First-principles data

crystal	symmetry	system	theory	remark	result	experimental value
MgZn₂SeTe₂(100)	Imm2	thickness t = 6.4 Å	PBEsol	-	γ_surf 0.4 J/m^2	-
half-Heusler TiCoSb	F4̄3m	neutral H interstitial (Hᵢ), calculated in a cell of 24 atoms	r2SCAN	doubtful: the moment doesn't fit the electron count, so bands are partly filled on this k-mesh	calculated maximum bandgap in the neighbourhood of the Fermi energy 0.964 eV; calculated gap between the highest occupied and lowest unoccupied levels 0.000 eV	-
Sn₆C₅Ge	P3m1	N incorporated on the C sublattice (N(C)) (site 5 of 5), 1 of 15 replaced	PET-MAD-S 1.6 (machine-learned potential)	doubtful: it includes the strain energy of another functional's geometry	substitution energy -1.1 eV	-
MoSeTe	P6̄m2	Nb incorporated on the Mo sublattice (Nb(Mo)) (next to 6 Se), 1 of 8 replaced	PET-OMAD-S (machine-learned potential)	doubtful: it includes the strain energy of another functional's geometry	substitution energy -1.1 eV	-
ordered GeS₀.₅Se₀.₅	Pmc2₁	2D sheet, layer count 1	r2SCAN	-	E_vac − E_CBM 3.3 eV	-
V2STe2	P-6m2	-	PBEsol	-	average volume per atom 21 Å^3/atom	-
SbP	Aem2	2D sheet, layer count 1	PET-OMat-S (machine-learned potential)	doubtful: it includes the strain energy of another functional's geometry	heat of formation 0.2 eV per atom	-
WP	-	thin film exposing the (100) face, ≈9 Å thick, P → N substitution at the outermost P sites	PBE	-	work function Φ 4.7 eV	-
HgLi₃(110)	Fm3̄m	thickness t = 9.2 Å	r2SCAN	doubtful: it includes the strain energy of another functional's geometry	γ_surf 0.6 J/m^2	-
ordered ZnTe₀.₇₅Se₀.₂₅	P4̄3m	-	Stillinger-Weber (force field)	-	B0 64 GPa	-
TiMoPd2Si4	P4/mmm	-	AM05	-	D(E) averaged from about 0.4 eV below to about 0.4 eV above EF 0.500 states/eV per atom	-
Ag2In3	P-3m1	-	PBEsol	-	average volume per atom 22 Å^3/atom	-
ordered InTe₀.₅S₀.₅(100)	Pmn2₁	thickness t = 8.5 Å	PBEsol	-	VBM depth below vacuum 5.3 eV	-
c-BP	-	-	PBE	-	heat of formation -0.4 eV per atom	formation enthalpy -115.5 kJ/mol (298 K, fluorine combustion calorimetry)
TiIrSi₂(010)	P2₁/m	thickness t = 6.0 Å	PET-OMAD-S (machine-learned potential)	-	γ_surf 1.6 J/m^2	-
Ge3Si3N8	C2	O substituting for N (site 2 of 4), 1 in 16	MACE-MPA-0+D3(BJ) (machine-learned potential)	-	substitution energy -1.8 eV	-